Calculations on tetragonal barium titanium oxide (+2% (110) biaxial strain) with rigid-ion Morse (force field) (remark: doubtful) yield a volume of 13.2 Å3/atom. As measured, unstrained BaTiO3 (P4mm) has a volume of 12.86 Å³/atom (diffraction). With DFT (PBE), we obtain for Co3ScB2 (space group No. 191) a volume of 10.2 Å3/atom. Measurements on it find a volume of 10.27 Å³/atom (diffraction). With MACE-MPA-0 (machine-learned potential), we obtain for Zn3SSeTe (space group P3m1) a volume of 24.5 Å3/atom. Calculations on elpasolite CLLC (under 1 GPa pressure) with PET-OMat-S (machine-learned potential) yield a volume of 30.4 Å3/atom. With SevenNet-l3i5+D3(BJ) (machine-learned potential), we obtain for Al4Se3S (space group P3m1) a volume of 24.2 Å3/atom. With DFT (PBEsol), we obtain for MoZrHf2N4 (space group No. 156) (under 7.5 GPa pressure) a volume of 11.1 Å3/atom. Calculations on IrMo2 (space group No. 225) with DFT (PBE) yield a volume of 18.2 Å3/atom. Calculations on rock-salt tin(II) selenide with r2SCAN+rVV10 yield a volume of 26.7 Å3/atom. In experiments on it, the volume is 27.27 Å³/atom (diffraction). Calculations on InSc6N7 (space group No. 166) (under 6 GPa pressure) with PET-MAD-S 1.6 (machine-learned potential) yield a volume of 11.1 Å3/atom. With DFT (PBE), we obtain for NbMo4 (space group I4/mmm) a volume of 16.6 Å3/atom. Calculations on bixbyite lanthanum(III) oxide with DFT (PBE) yield a volume of 18.5 Å3/atom. When it is measured, the volume is 18.62 Å³/atom (diffraction). With DFT (PBE), we obtain for Sc3AlN4 (space group C2/m) a volume of 10.8 Å3/atom. Calculations on RbGeI3 (space group Pm-3m) (at 0.5 GPa) with CHGNet 0.3.0 (machine-learned potential) yield a volume of 42.0 Å3/atom. As measured, RbGeI3 (Pm-3m) at ambient pressure has a volume of 43.07 Å³/atom (diffraction). Calculations on AgZn (space group Fd-3m) with DFT (LDA) yield a volume of 14.8 Å3/atom. As measured, AgZn (Pm-3m) has a volume of 15.72 Å³/atom (diffraction). With SevenNet-0 (machine-learned potential), we obtain for full-Heusler Fe2CrSi a volume of 10.8 Å3/atom. With PET-OMat-S (machine-learned potential), we obtain for collapsed tetragonal CaFe2As2 (space group I4/mmm) (-1.6% biaxial strain in the (110) plane) a volume of 16.2 Å3/atom. Calculations on SnTiSrBaO6 (space group No. 47) with DFT (r2SCAN) yield a volume of 13.1 Å3/atom. With SevenNet-l3i5 (machine-learned potential), we obtain for ordered PbS0.75Se0.25 (space group No. 12) a volume of 27.8 Å3/atom. With rVV10, we obtain for Co3Nb3GeSi2 (space group No. 174) a volume of 14.0 Å3/atom. Calculations on SnGaCa2 (space group No. 38) with PET-OMAD-S (machine-learned potential) yield a volume of 27.4 Å3/atom. Calculations on ordered CdS0.5Te0.5 (space group No. 160) with Stillinger-Weber (force field) yield a volume of 29.1 Å3/atom. Calculations on scandium aluminate perovskite (space group No. 62) (-1.2% (001) biaxial strain) with DFT (PBE) yield a volume of 9.4 Å3/atom. Experimentally, unstrained ScAlO3 (Pnma) has a volume of 9.30 Å³/atom (293 K, diffraction). Calculations on Ta2O5 (tantalum(V) oxide) (space group No. 65) with DFT (PBEsol) yield a volume of 13.8 Å3/atom. Measurements on Ta2O5 (Pmmm) find a volume of 12.73 Å³/atom (diffraction). Calculations on ordered K1.5Na0.5TeO3 (space group No. 147) (-2.4% (0001) biaxial strain) with DFT (PBEsol) yield a volume of 17.3 Å3/atom.